First-principles data

| formula | symmetry | system | measured | method | remark | result |
|---|---|---|---|---|---|---|
| monoclinic ordered Cd<sub>0.8</sub>Zn<sub>0.2</sub>S<sub>0.6</sub>Se<sub>0.4</sub> | Cm, #8 | - | - | Stillinger-Weber (force field) | - | lowest zone-centre optic mode frequency (negative when imaginary) 82.12 cm^-1 |
| tetragonal HfZrCSi | P4/mmm, #123 | (110) surface, 12.5 Å thick film | - | HSE | - | calculated band gap E<sub>g</sub> 0.00 eV |
| hexagonal Ti<sub>3</sub>Nb<sub>2</sub>Ge<sub>3</sub> | P6<sub>3</sub>/mcm, #193 | neutral Nb<sub>Ti</sub>, supercell size: 32 atoms, reference: pure elements | - | PET-MAD-S 1.6 (machine-learned potential) | - | E<sub>form</sub> 0.43 eV |
| hexagonal KCuTe | P6<sub>3</sub>/mmc, #194 | - | volume = 28.57 Å³/atom (diffraction) | PET-OMat-S+D3(BJ) (machine-learned potential) | - | V/N 27.5 Å^3/atom |
| tetragonal CaCuO<sub>2</sub> | P4/mmm, #123 | W<sub>Ca</sub>, 1 out of 8 | - | PET-OMAD-S (machine-learned potential) | - | substitution energy 3.11 eV |
| cubic Cs<sub>2</sub>NaAsBr<sub>6</sub> | Fm-3m, #225 | neutral V<sub>Br</sub>, supercell size: 30 atoms, reference: pure elements | - | HSE | doubtful: it includes the strain energy of another functional's geometry | E<sub>form</sub> 2.00 eV |
| rhombohedral Sc<sub>2</sub>GeSe | R-3m, #166 | - | - | r²SCAN | - | V/N 20.9 Å^3/atom |
| monoclinic Na<sub>2</sub>CoSnO<sub>4</sub> | P2/m, #10 | F<sub>O</sub> (3-fold site), 1 out of 16 | - | PBEsol+DMFT | - | largest local d moment surviving at long times in the paramagnet 2.900 μ_B; maximum equal-time d-shell moment 2.919 μ_B |